{"compound": "Zr3Ti3C4", "space_group": "C2", "system": "on the lattice of Zr3Mo3C4", "method": "r2SCAN+D3(BJ)-ATM", "DOS near E_F (about ±0.2 eV) [states/eV per atom]": 0.572}
{"compound": "rhombohedral HgZn₂S₃", "space_group": "R3m", "method": "r2SCAN meta-GGA", "average κ_L at 300 K [W/(m K)]": 2.171, "κ_lat ⊥ c at 300 K [W/(m K)]": 2.695, "lattice contribution to the c-axis thermal conductivity at 300 K [W/(m K)]": 1.125, "average lattice thermal conductivity of the isotopically pure crystal at 300 K [W/(m K)]": 2.228}
{"compound": "tetragonal Ca₂Mg₃La", "space_group": "P4/mmm", "method": "r2SCAN meta-GGA", "ρλ along the c-axis [10⁻¹⁶ Ω m²]": 27.33}
{"compound": "delafossite LaCuO₂", "system": "(0001) biaxial strain, ε_∥ = +2.4%, ε_⊥ = 0", "experiment": "unstrained LaCuO2 (3-layer polytype, R-3m): highest zone-centre phonon = 652 cm⁻¹ (powder, Raman)", "method": "PET-OMAD-S (machine-learned potential)", "remark": "without LO-TO splitting", "maximum zone-center phonon frequency (no LO-TO splitting) [cm^-1]": 599}